Simulation summary

formula	symmetry	method	remark	result	experimental value
hexagonal PbI2 (lead(II) iodide)	P6_3mc, hexagonal	r2SCAN+rVV10	-	theoretical direct band gap 2.58 eV; theoretical E_g (with SOC) 1.73 eV	band gap 2.54 eV (4-layer polytype, 1.5 K)
cubic Hf3Pt3Sb4	I-43d, cubic	HSE06 hybrid DFT	-	theoretical direct band gap 1.49 eV; theoretical E_g (with SOC) 1.07 eV; theoretical direct band gap with SOC 1.34 eV	-
orthorhombic Pb3O4 (lead(II,IV) oxide)	Pbam, orthorhombic	GW (G₀W₀@r2SCAN)	-	theoretical direct band gap 2.78 eV; VBM quasiparticle weight Z 0.76; spectral weight of the quasiparticle peak at the CBM 0.78; theoretical E_g (with SOC) 2.18 eV; theoretical direct band gap with SOC 2.75 eV	Pb3O4 (red lead, P42/mbc): band gap 2.25 eV
tetragonal CsK2AgO2	I4/mmm, tetragonal	HSE06 hybrid DFT	-	theoretical direct band gap 2.95 eV; theoretical E_g (with SOC) 2.75 eV	-
rhombohedral Y2(CN2)3 (yttrium carbodiimide)	R-3c, rhombohedral	HSE06 hybrid DFT	-	theoretical direct band gap 5.32 eV; theoretical E_g (with SOC) 5.22 eV	-
monoclinic K3NpO4(O2)2	P2_1/c, monoclinic	HSE06 hybrid DFT	-	theoretical direct band gap 2.53 eV; theoretical E_g (with SOC) 2.48 eV	-
triclinic C14H18Br2N2S2	P-1, triclinic	HSE06 hybrid DFT	-	theoretical direct band gap 3.09 eV; theoretical E_g (with SOC) 3.00 eV	-
MgAl2GeN4	I-42m	HSE06 hybrid DFT	-	theoretical direct band gap 4.71 eV; theoretical E_g (with SOC) 4.70 eV	-
rhombohedral Pr3SiN3Se2	R-3, rhombohedral	HSE06 hybrid DFT	4f levels left out	theoretical direct band gap 3.00 eV	-
orthorhombic Ba2PtH6	Cmce, orthorhombic	GW (G₀W₀@r2SCAN)	-	theoretical direct band gap 3.07 eV; VBM quasiparticle weight Z 0.76; spectral weight of the quasiparticle peak at the CBM 0.80; theoretical E_g (with SOC) 2.95 eV; theoretical direct band gap with SOC 2.97 eV	-
trigonal ThSnCl6	P-31c, trigonal	HSE06 hybrid DFT	-	theoretical direct band gap 4.23 eV; theoretical E_g (with SOC) 3.87 eV; theoretical direct band gap with SOC 4.05 eV	-
rhombohedral Ag2CuBrCl3	R-3m, rhombohedral	HSE06 hybrid DFT	-	theoretical direct band gap 0.38 eV	-
Cd4TeS3	R3m	HSE06 hybrid DFT	-	theoretical direct band gap 0.67 eV; theoretical E_g (with SOC) 0.36 eV; theoretical direct band gap with SOC 0.36 eV	-
monoclinic Ca2AlTiO5	Cc, monoclinic	HSE06 hybrid DFT	-	theoretical direct band gap 1.98 eV	-
Cs2CaCe2Se6	C2/m	HSE06 hybrid DFT	-	theoretical direct band gap 2.08 eV; theoretical E_g (with SOC) 1.97 eV	-
AlSb (aluminum antimonide)	-	HSE06 hybrid DFT	-	theoretical direct band gap 2.32 eV; theoretical E_g (with SOC) 1.54 eV; theoretical direct band gap with SOC 2.09 eV	smallest direct gap 2.22 eV (single crystal, 300 K, p-type, electroreflectance), band gap 1.6 eV (300 K)
monoclinic Mg3SnTe4	P2/c, monoclinic	HSE06 hybrid DFT	-	theoretical direct band gap 1.51 eV; theoretical E_g (with SOC) 0.75 eV; theoretical direct band gap with SOC 1.45 eV	-
rhombohedral Rb2CdZnCl6	R-3, rhombohedral	HSE06 hybrid DFT	-	theoretical direct band gap 3.34 eV; theoretical E_g (with SOC) 3.33 eV	-
double perovskite Eu2HoTaO6	-	HSE06 hybrid DFT	4f levels left out	theoretical direct band gap 2.11 eV	-
BiNiAtO6	P-31c	HSE06 hybrid DFT	-	theoretical direct band gap 1.39 eV; theoretical E_g (with SOC) 1.17 eV	-
orthorhombic Ca5NbN5	Pbcm, orthorhombic	HSE06 hybrid DFT	-	theoretical direct band gap 2.59 eV; theoretical E_g (with SOC) 2.52 eV	-
EuRhH5	P212121	HSE06 hybrid DFT	-	theoretical direct band gap 1.38 eV	-
C28H8F10S4	P-1	HSE06 hybrid DFT	-	theoretical direct band gap 1.94 eV; theoretical E_g (with SOC) 1.86 eV	-
PtSiS	Pbca	HSE06 hybrid DFT	-	theoretical direct band gap 2.02 eV; theoretical E_g (with SOC) 1.85 eV; theoretical direct band gap with SOC 2.05 eV	-